Computed values

Hf2TiPtSe8 (P2/m), at 2 GPa
functional: rev-vdW-DF2
cell volume per atom: 22 Å³ per atom

kesterite CdCu2GeSe4
functional: r²SCAN
cell volume per atom: 23 Å³ per atom

Co2MnGe (Fm-3m)
functional: r²SCAN
cell volume per atom: 11 Å³ per atom

SrAuAs (P-6m2), -2.4% biaxial strain in the (0001) plane
functional: HSE
cell volume per atom: 24 Å³ per atom

ZrNH (P42/mmc)
functional: r²SCAN
cell volume per atom: 11 Å³ per atom

Bi2S3 (P31c)
functional: PET-OMAD-S (machine-learned potential)
cell volume per atom: 25 Å³ per atom
experiment: Bi2S3 (Pnma): volume = 24.91 Å³/atom (diffraction)

Al6Se5S (P3m1), -3% equibiaxial strain in (0001)
functional: HSE06+D3
cell volume per atom: 24 Å³ per atom

ordered In0.75Ga0.25Te0.25Se0.5S0.25 (P2/m)
functional: r2SCAN+D3(BJ)
cell volume per atom: 29 Å³ per atom

BiLi2SbS2Cl4 (Amm2)
functional: rev-vdW-DF2
remark: doubtful: two programs disagree under rev-vdW-DF2
cell volume per atom: 22 Å³ per atom

2H-TaS2
functional: rev-vdW-DF2
remark: doubtful: a label or description may not fit the structure that was computed
cell volume per atom: 20 Å³ per atom
experiment: volume = 19.18 Å³/atom (diffraction)

AlRuZr4C2 (P-6m2), at a pressure of 12 GPa
functional: GGA-PBEsol
cell volume per atom: 15 Å³ per atom

ordered MgS0.25Se0.5Te0.25 (R3m)
functional: PET-MAD-S 1.6 (machine-learned potential)
cell volume per atom: 27 Å³ per atom